Within PBE+D2, wurtzite BeSe (P6_3mc) is found to have a mean atomic volume of 17 Å3/atom.

Si3CGe2 (P3m1) (-4.5% biaxial strain in the (0001) plane) was studied in SevenNet-0 (machine-learned potential) (remark: doubtful: it relaxed to a cell whose proportions differ from the given one's by over 8%), where its mean atomic volume equals 16 Å3/atom.

diamond cubic Si (Fd-3m) was studied in r2SCAN+rVV10, where its mean atomic volume equals 20 Å3/atom. In the lab, it shows a volume of 20.02 Å³/atom (diffraction).

Within GGA-PBE, MgCd2CoO4 (P3m1) (remark: not the ground state) is found to have a mean atomic volume of 14 Å3/atom.

Within PET-OMAD-S (machine-learned potential), GeSiN2O (P2_1) (uniaxially strained by +2% along [010]) is found to have a mean atomic volume of 13 Å3/atom.

A15 V3Sn (Pm-3n) was studied in GGA-PBE, where its mean atomic volume equals 15 Å3/atom. Experiment gives it a volume of 14.99 Å³/atom (diffraction).

Within GGA-PBEsol, IrO2 (Pa-3) is found to have a mean atomic volume of 10 Å3/atom. When IrO2 (P42/mnm) is measured, the volume is 10.68 Å³/atom (diffraction).

Ni4SiGe3 (P21/m) (-0.8% biaxial strain in the (010) plane) was studied in DFT-LDA, where its mean atomic volume equals 12 Å3/atom.